Computed values

Q: What does GGA-PBEsol give for Ba2TiRuO6 [P4/mmm]?
A: The net spin moment is 0.03 μB per atom.

Task: estimate the HSE result for a 2D slab of I2Mg (two stacked monolayers, same orientation, iodine above deeper-lying iodine).
Answer: calculated minimum vertical band gap 4.962 eV

Q: What does GGA-PBE give for Al2AsGaP2 [Imm2]?
A: The E_form is -0.52 eV/atom.

Task: estimate the vdW-DF-cx result for a sheet of NbS2 (two layers, turned 180°, S over S).
Answer: WF 6.20 eV

Q: What does PET-MAD-S 1.6+D3(BJ) (machine-learned potential) give for HfZrS2Se2 [P3m1] (2 + 2 superlattice)?
A: The volume per atom is 23.9 Å3/atom.

Task: estimate the r²SCAN result for Cs2AgAuO2 [C2/m] (1 + 1 superlattice).
Answer: electron effective mass m* 0.94 m_0

Q: What does SevenNet-0 (machine-learned potential) give for ordered PbGe0.5Si0.5 [P-4m2]?
A: The volume per atom is 32.6 Å3/atom.

Q: What does rev-vdW-DF2 give for a 2D slab of B2CTe (bilayer, 0° twist, B atop B) (remark: doubtful)?
A: The WF is 3.24 eV.

Q: What does GGA-PBEsol give for CoFeMn2Ni2Pt2 [P4mm] ((1+1) SL)?
A: The net spin moment is 1.68 μB per atom.

Q: What does PBEsol+D3(BJ) give for a 2D slab of Sb2SeTe2 (bilayer, 180° twist, Te on top of Sb) (remark: doubtful)?
A: The valence band maximum below the vacuum level is 5.16 eV.

Q: What does GGA-PBEsol give for rutile O2Sn?
A: The lattice parameter along the a axis is 4.762 angstrom, the c is 3.206 angstrom, the volumetric mass density is 6.885 g/cm³, the average nearest-neighbor distance is 2.062 angstrom and the mean interatomic distance between tin and its 6 nearest neighbouring atoms is 2.065 angstrom.
As measured, it has a = 4.72, c = 3.18 Å (powder, room-temperature XRD) and a density of 6.95 g/cm³ (cassiterite, single crystal).

Q: What does GGA-PBEsol give for ordered Mg0.25Zn0.25Cd0.5Te [P-4m2] ((1+1) SL) (remark: doubtful)?
A: The static k value is 10.7.

Q: What does PBE+D3(BJ) give for a 2D slab of InSbSeTe2 (bilayer, parallel stacking, Te over In)?
A: The bilayer binding energy is 0.405 J/m^2.

Task: estimate the PBE+D3(BJ) result for SSeW [P3m1] ((3+3) SL).
Answer: volume per atom 18.6 Å3/atom

Q: What does GGA-PBEsol give for CNNbTa [P3] ((2+2) SL)?
A: The E_form is -0.77 eV/atom.

Q: What does SevenNet-0 (machine-learned potential) give for ScNbO4 [Cmmm]?
A: The VRH shear modulus G is 75.65 GPa, the VRH Young's modulus is 198.7 GPa and the maximum zone-centre vibrational frequency of the computational cell is 743.2 cm^-1.

Task: estimate the PBE0 result for Gd2LaO6Y [P3m1] ((1+1) SL).
Answer: net spin moment 1.40 μB per atom

Task: estimate the SevenNet-0 (machine-learned potential) result for Nb3Hg [Pm-3n].
Answer: volume per atom 18.7 Å3/atom

Task: estimate the GGA-PBE result for B27 SiTi.
Answer: DOS within ~0.4 eV of E_F 0.414 states/eV per atom

Q: What does GGA-PBEsol give for 2H-CuGaO2 [P63/mmc]?
A: The volume per atom is 10.9 Å3/atom.
Experiment gives CuGaO2 (R-3m) a volume of 11.32 Å³/atom (diffraction).

Q: What does GGA-PBEsol give for BaHf2O6Pb [P4/mmm] (remark: doubtful)?
A: The electron effective mass m* is 0.84 m_0.

Q: What does PBE+D3 give for fcc Ca [Fm-3m]?
A: The DOS within ~0.4 eV of E_F is 1.187 states/eV per atom.

Task: estimate the PET-OMAD-S+D3(BJ) (machine-learned potential) result for Cl8HfSn [P2] ((1+1) SL).
Answer: incompressibility 13 GPa

Task: estimate the DFT-LDA result for a 2D slab of O2Pt (2L, θ = 180°, O aligned over a deeper O atom).
Answer: electron affinity (EA) 5.49 eV